{"formula": "RuPtAgAl3", "sg": "Amm2, no. 38", "xc": "PBEsol", "bulk modulus [GPa]": 155}
{"formula": "Sc2PdSi2", "sg": "P4/mbm, no. 127", "xc": "PBEsol", "phonon-limited resistivity at 300 K [μΩ cm]": 42.9}
{"formula": "NaBeN", "sg": "P63/mmc", "xc": "PBEsol", "calculated smallest direct gap [eV]": 0.992}
{"formula": "L12 ZrPt3", "xc": "PBEsol", "volume [Å³/atom]": 16.0, "measured": "volume = 15.88 Å³/atom (diffraction)"}
{"formula": "Ti4AsSiN2", "sg": "P-6m2, no. 187", "case": "on the lattice of Ti4AuSiN2", "xc": "HSE06", "density of states within about 0.2 eV of the Fermi level [states/eV per atom]": 0.432}
{"formula": "Cs2AlH5", "sg": "P4/mmm, no. 123", "xc": "HSE06", "energy of formation [eV/atom]": -0.27}
{"formula": "TaNbPd2", "sg": "P4/mmm", "xc": "PET-OMat-S (machine-learned potential)", "remark": "without LO-TO splitting", "top optical phonon [cm-1]": 212}
{"formula": "MgBeZnSe3", "sg": "P3m1, no. 156", "case": "+1.2% shear strain between [1-100] and [0001]", "xc": "HSE06", "calculated smallest direct gap [eV]": 3.213}
{"formula": "Ta2W2Mo", "sg": "C2/m, no. 12", "xc": "PBEsol", "bulk modulus [GPa]": 268}
{"formula": "SrSeS", "sg": "Cmcm, no. 63", "xc": "HSE06+D3", "calculated smallest direct gap [eV]": 1.956}
{"formula": "CaAuAs", "sg": "P-6m2, no. 187", "xc": "RPA@r2SCAN", "remark": "doubtful: it includes the strain energy of another functional's geometry", "energy relative to the P63mc structure [meV/atom]": 52.48}
{"formula": "SnSi2Ge3", "sg": "Imm2, no. 44", "xc": "v2-sregTM", "mean electron mass [m_e]": 0.27}
{"formula": "Na2Li2HfO4", "sg": "C2/m, no. 12", "xc": "RS-DDH+SOC", "calculated band gap [eV]": 6.25}
{"formula": "VCrPt4", "sg": "Pmmm", "case": "+3% uniaxial strain along [010]", "xc": "r²SCAN", "remark": "doubtful", "lowest optical phonon at the zone centre (negative if imaginary) [cm⁻¹]": 57.95}
{"formula": "MgHfRuRh", "sg": "F-43m, no. 216", "xc": "PBEsol", "volume [Å³/atom]": 15.6}
{"formula": "IrO2", "sg": "P42/mnm, no. 136", "xc": "PET-OMAD-S (machine-learned potential)", "volume [Å³/atom]": 10.5, "measured": "volume = 10.68 Å³/atom (diffraction)"}
{"formula": "Ca3NbO4", "sg": "P2/c, no. 13", "case": "on the lattice of Ca3VO4", "xc": "SevenNet-l3i5 (machine-learned potential)", "lowest optical phonon at the zone centre (negative if imaginary) [cm⁻¹]": -179.0}
{"formula": "zinc-blende BP", "sg": "F-43m, no. 216", "case": "-1.2% biaxial strain in the (111) plane", "xc": "r2SCAN+D3(BJ)", "volume [Å³/atom]": 11.3, "measured": "unstrained BP (F-43m): volume = 11.68 Å³/atom (diffraction)"}
{"formula": "In4PAsSb2", "sg": "R3m, no. 160", "case": "at 0.5 GPa", "xc": "r²SCAN", "volume [Å³/atom]": 30.8}
{"formula": "Hf2ZrTiO8", "sg": "Imm2, no. 44", "xc": "HSE06", "lattice constant a [Å]": 6.752, "lattice constant b [Å]": 6.767, "lattice constant c [Å]": 6.326, "density [g/cm³]": 7.171, "mean distance to the nearest neighbour [Å]": 2.011}
{"formula": "VS", "sg": "Cm, no. 8", "xc": "r²SCAN", "density of states within about 0.2 eV of the Fermi level [states/eV per atom]": 0.471, "mean Fermi velocity [10⁵ m/s]": 1.562}
{"formula": "PbNb2O6", "sg": "C2/m, no. 12", "case": "+3% biaxial strain in the (001) plane", "xc": "MACE-MPA-0 (machine-learned potential)", "lowest optical phonon at the zone centre (negative if imaginary) [cm⁻¹]": 48.18}
{"formula": "hexagonal Sc3In", "sg": "P63/mmc, no. 194", "xc": "vdW-DF-cx", "density of states within about 0.2 eV of the Fermi level [states/eV per atom]": 1.927}
{"formula": "GaNbO4", "sg": "Cmcm", "case": "on the lattice of LuNbO4", "xc": "r2SCAN+D3(BJ)", "remark": "without LO-TO splitting", "top optical phonon [cm-1]": 890}